First-principles data

* silver copper oxide (AgCu<sub>3</sub>O<sub>2</sub>) in R-3m, rhombohedral: vdW-DF-cx (remark: without LO-TO splitting) highest optical phonon frequency at Γ 624 cm⁻¹
* ordered Sn<sub>0.5</sub>Ge<sub>0.25</sub>Si<sub>0.25</sub> in Pmm2, orthorhombic, (001)-plane biaxial strain: +1%: GFN1-xTB (tight binding) (remark: without LO-TO splitting) highest optical phonon frequency at Γ 342 cm⁻¹
* tantalum tin sulfide (TaSnS<sub>4</sub>), two-dimensional crystal, fixed TaSnSe<sub>4</sub> cell: PBE (remark: without LO-TO splitting) highest optical phonon frequency at Γ 323 cm⁻¹
* antiferrodistortive strontium titanate, (001)-plane biaxial strain: -3%: PBE (remark: without LO-TO splitting) highest optical phonon frequency at Γ 828 cm⁻¹; vs measured: unstrained SrTiO3 (cubic perovskite, Pm-3m): highest zone-centre phonon = 546 cm⁻¹ (earlier experimental reports)
* tetragonal tungsten disilicide, -1% strain applied along the [001] axis: PBEsol (remark: without LO-TO splitting) highest optical phonon frequency at Γ 461 cm⁻¹; vs measured: WSi2 (I4/mmm): highest zone-centre phonon = 450 cm⁻¹ (film, Raman scattering)
* CsTi<sub>2</sub>CP in P4mm, tetragonal: PBEsol (remark: without LO-TO splitting) highest optical phonon frequency at Γ 587 cm⁻¹
* AlBNAs in R3m, rhombohedral: PBEsol (remark: without LO-TO splitting) highest optical phonon frequency at Γ 867 cm⁻¹
* strontium aluminum zirconium oxide (SrAl<sub>2</sub>ZrO<sub>6</sub>) in P4/mmm, tetragonal: rigid-ion Morse (force field) (remark: without LO-TO splitting) highest optical phonon frequency at Γ 885 cm⁻¹
* Zn<sub>3</sub>SeTe<sub>2</sub> in P3m1, trigonal: PET-OMat-S (machine-learned potential) (remark: without LO-TO splitting) highest optical phonon frequency at Γ 205 cm⁻¹
* Ta-Mo compound TaMo in Cmmm, orthorhombic: PBEsol (remark: without LO-TO splitting) highest optical phonon frequency at Γ 230 cm⁻¹
* ordered K<sub>0.5</sub>NaLi<sub>0.5</sub>O in I4mm, tetragonal: PBEsol (remark: without LO-TO splitting) highest optical phonon frequency at Γ 854 cm⁻¹
* zinc blende gallium arsenide in F-43m, cubic, shear strain of +3% between the [110] and [001] directions: LDA (remark: without LO-TO splitting) highest optical phonon frequency at Γ 277 cm⁻¹; vs measured: unstrained GaAs (F-43m): highest zone-centre phonon = 268.2 cm⁻¹ (far-infrared ellipsometry)